Q: What does r2SCAN+rVV10 give for W2S3Se (space group P3m1)?
A: The calculated widest gap near the Fermi level is 1.033 eV and the calculated gap between filled and empty levels is 1.033 eV.

Task: estimate the PBE0@PBE result for the point defect Cd_Hg⁰ in Cd₃HgTe₄ (space group Pm) (32-atom supercell).
Answer: calculated widest gap near the Fermi level 1.964 eV and calculated gap between filled and empty levels 1.964 eV
When Cd0.75Hg0.25Te (alloy, F-43m) is measured, the optical gap is 1.15 eV (film, electrodeposited as x = 0.72, annealed at 300 C with Hg loss, optical absorption).

Task: estimate the DFT (r2SCAN) result for sodium yttrium fluoride (space group R-3m).
Answer: calculated widest gap near the Fermi level 7.478 eV and calculated gap between filled and empty levels 7.478 eV

Q: What does HSE06@PBE give for the point defect Ga_In⁰ (site 1 of 2) in In₂GaAlO₆ (space group R3) (40-atom supercell)?
A: The calculated widest gap near the Fermi level is 3.777 eV and the calculated gap between filled and empty levels is 3.777 eV.

Task: estimate the DFT-LDA result for galena (lead sulfide).
Answer: calculated widest gap near the Fermi level 0.314 eV and calculated gap between filled and empty levels 0.314 eV
Experimentally, it has a band gap of 0.42 eV (NaCl type, 300 K, direct).

Q: What does PBE+D4 give for CuPt-ordered Ga₂PAs (space group R3m)?
A: The calculated widest gap near the Fermi level is 0.977 eV and the calculated gap between filled and empty levels is 0.977 eV.
When Ga2PAs (alloy, F-43m) is measured, the band gap is 2.0 eV (300 K).

Task: estimate the DFT-LDA result for the point defect Va_Sb⁰ (next to 1 Se and 5 Te) in a sheet of Bi₂Sb₂Se₃Te₃ (20-atom supercell).
Answer: calculated widest gap near the Fermi level 0.595 eV and calculated gap between filled and empty levels 0.000 eV

Task: estimate the revPBE result for 6H-zinc sulfide.
Answer: calculated widest gap near the Fermi level 2.346 eV and calculated gap between filled and empty levels 2.346 eV
In the lab, it shows a band gap of 3.84 eV (6H).

Task: estimate the PBEsol+U+D3(BJ) result for the point defect Va_Zn⁰ (site 1 of 3) in MgZn₂O₃ (space group Pmm2) (24-atom supercell).
Answer: calculated widest gap near the Fermi level 1.750 eV and calculated gap between filled and empty levels 0.000 eV
Experimentally, MgZn2O3 (alloy, P63mc) has a band gap of 3.99 eV (film, optical transmission).

Q: What does HSE03 give for GaB₄N₃P₂ (space group R3m)?
A: The calculated widest gap near the Fermi level is 0.667 eV and the calculated gap between filled and empty levels is 0.667 eV.

Task: estimate the hybrid DFT (HSE06) result for Hg3Al2S6 (space group R3).
Answer: calculated widest gap near the Fermi level 2.105 eV and calculated gap between filled and empty levels 2.105 eV

Task: estimate the HSE06@PBE result for the point defect N_O in t-zirconia (1 out of 16) (remark: doubtful: the cells may differ in a second way, such as a distortion that only some of them made, so their differences needn't come from the stated change).
Answer: calculated widest gap near the Fermi level 2.620 eV and calculated gap between filled and empty levels 2.620 eV
When undoped ZrO2 (tetragonal, P42/nmc) is measured, the band gap is 5.8 eV.

Task: estimate the vdW-DF result for the point defect P_N (site 5 of 6) in InGa₄AlN₆ (space group P3m1) (1 out of 24).
Answer: calculated widest gap near the Fermi level 0.927 eV and calculated gap between filled and empty levels 0.927 eV

Task: estimate the revPBE result for a sheet of WSeTe.
Answer: calculated widest gap near the Fermi level 1.525 eV and calculated gap between filled and empty levels 1.525 eV

Task: estimate the PBEsol+D3 result for lithium orthosilicate (space group P-1).
Answer: calculated widest gap near the Fermi level 4.744 eV and calculated gap between filled and empty levels 4.744 eV

Q: What does DFT (PBE) give for Cd₂Zn₂Se₃Te (space group Pmm2)?
A: The calculated widest gap near the Fermi level is 0.385 eV and the calculated gap between filled and empty levels is 0.385 eV.

Q: What does HSEsol give for Ga4PAs3 (space group R3m) (under -0.5% of biaxial strain in the (0001) plane ({111} on the underlying cubic axes))?
A: The calculated widest gap near the Fermi level is 1.265 eV and the calculated gap between filled and empty levels is 1.265 eV.
Experimentally, Ga4PAs3 (alloy, F-43m) has a band gap of 1.72 eV (film, photoluminescence).

Q: What does PW91 give for MgCdZn₄O₆ (space group P1)?
A: The calculated widest gap near the Fermi level is 0.830 eV and the calculated gap between filled and empty levels is 0.830 eV.

Q: What does HSE06+D3(BJ) give for the point defect S_N (site 2 of 4) in α-silicon nitride (1 out of 16)?
A: The calculated widest gap near the Fermi level is 4.240 eV, the calculated gap between filled and empty levels is 0.000 eV, the net spin moment of the cell is 1 μB and the largest spin moment on one atom is 0.041 μB.
Experiment gives undoped Si3N4 (P31c) an optical gap of 5.6 eV (powder, diffuse reflectance edge).

Task: estimate the DFT (PBEsol) result for the point defect Al_Ge in GeSi₅ (space group P-1) (1 out of 4).
Answer: calculated widest gap near the Fermi level 0.232 eV and calculated gap between filled and empty levels 0.000 eV

Q: What does DFT (PBEsol) give for the point defect P_C (next to 1 Hf and 3 Si) in HfSiC₂ (space group P3m1) (1 out of 18)?
A: The calculated widest gap near the Fermi level is 0.998 eV and the calculated gap between filled and empty levels is 0.000 eV.

Task: estimate the hybrid DFT (HSE06) result for W2SSe3 (space group Pmn21).
Answer: calculated widest gap near the Fermi level 1.459 eV and calculated gap between filled and empty levels 1.459 eV

Q: What does optB88-vdW give for the point defect H_O in rubidium fluorosulfite (space group P2₁/m) (dopant: H, 12.5%)?
A: The calculated widest gap near the Fermi level is 1.837 eV and the calculated gap between filled and empty levels is 0.902 eV.

Q: What does revPBE give for the point defect Va_B⁰ in Na₃BN₂ (space group P2₁/c) (24-atom supercell)?
A: The calculated widest gap near the Fermi level is 1.363 eV and the calculated gap between filled and empty levels is 0.086 eV.